FeCrB2 in Amm2, orthorhombic
functional: MS-B86bl
magnetic moment: 0.7 μB/atom

ilmenite-type TiNiO3, under uniaxial strain of +3% in the [1-100] direction
functional: r2SCAN0
remark: not the ground state
magnetic moment: 0.4 μB/atom
experiment: unstrained TiNiO3 (R-3): saturation moment per atom 0.446 μB (in a saturating field, 1.5 K, pulsed-field magnetisation)

MnGe4 in Im-3m, cubic
functional: PBEsol+SOC
magnetic moment: 0.5 μB/atom

VTiS2Se2 in P-3m1, trigonal
functional: HSE06+D3(BJ)
magnetic moment: 0.2 μB/atom

Ru2MnGa in Fm-3m, on the lattice of Co2MnGa
functional: rMS-RPBEl
magnetic moment: 0.5 μB/atom

RbCoF6 in R-3m
functional: r2SCAN
magnetic moment: 0.2 μB/atom

FeSi in P6/mmm, hexagonal, constrained to the FeGe lattice
functional: HISS
magnetic moment: 1.3 μB/atom
experiment: unstrained FeSi (phase not stated): saturation moment per atom 0.1 μB (5 K, disordered alloy, per Fe atom, magnetisation measurements)

VNb2Pt in P42/mmc
functional: PBEsol
magnetic moment: 0.1 μB/atom